Computed values

When tetragonal Cs$_{2}$PbCl$_{2}$At$_{2}$ (I4/mmm) (at 1.5 GPa) is calculated with HSE12s, the calculated E$_{gap}$ is 2.8 eV.

We ran HSE06+D3(BJ) on BiSbSTe2 (Cm) and found that its calculated E$_{gap}$ is 0.8 eV.

We ran OFR2 on monoclinic ordered Cs$_{0.5}$Rb$_{1.5}$TlInTe$_{2}$ (Pm) and found that its calculated E$_{gap}$ is 1.2 eV.

When trigonal Cd$_{2}$HgZn$_{3}$S$_{6}$ (P3m1) is calculated with HSEsol+SOC, the calculated E$_{gap}$ is 1.7 eV.

When HgF2 (P3m1) is calculated with DD-r²SCANH, the calculated E$_{gap}$ is 3.8 eV.

When CdHOBr (P63mc) (+4.5% biaxial strain in the (0001) plane) is calculated with HISS, the calculated E$_{gap}$ is 3.6 eV.

When triclinic ordered Sn$_{0.75}$Ge$_{0.25}$O (P1) is calculated with DD-PBE0, the calculated E$_{gap}$ is 2.5 eV.

We ran hybrid DFT (HSE06) on orthorhombic molybdenum diphosphide (Cmc2$_{1}$) (+6.75% shear strain between [001] and [010]) and found that its calculated E$_{gap}$ is 0.0 eV. Experiment gives unstrained MoP2 (orthorhombic Cmc21) a band gap of 0 eV (metallic, no gap).

When orthorhombic Co$_{6}$Zn$_{3}$Si$_{2}$Ge (Cmmm) is calculated with hybrid DFT (HSE06), the calculated E$_{gap}$ is 0.0 eV.

We ran AM05 on orthorhombic ordered PtGe$_{0.5}$Si$_{0.5}$ (Pmn2$_{1}$) (on the lattice of Ni2GeSi) and found that its calculated E$_{gap}$ is 0.0 eV.

We ran hybrid DFT (HSE06) on TiTa2Nb3 (P4/mmm) (on the lattice of TiTa2Mo3) and found that its calculated E$_{gap}$ is 0.0 eV.

When monoclinic ordered Cs$_{0.5}$Rb$_{0.5}$H$_{2}$N (Pm) (+3% biaxial strain in the (001) plane) is calculated with DD-r²SCANH, the calculated E$_{gap}$ is 5.2 eV.

When Y3Co2Ni (P4/mmm) is calculated with DFT (r2SCAN), the calculated E$_{gap}$ is 0.0 eV.

We ran PBE0-1/3 on monoclinic Cs$_{5}$H$_{3}$F$_{2}$ (C2/m) (+2.4% biaxial strain in the (001) plane) and found that its calculated E$_{gap}$ is 5.2 eV.

When orthorhombic Hf$_{3}$CO$_{2}$ (Immm) (+1% biaxial strain in the (001) plane) is calculated with mBEEF, the calculated E$_{gap}$ is 0.0 eV.

When monoclinic Mg$_{2}$HfO$_{4}$ (C2/m) is calculated with QSGW, the calculated E$_{gap}$ is 7.2 eV.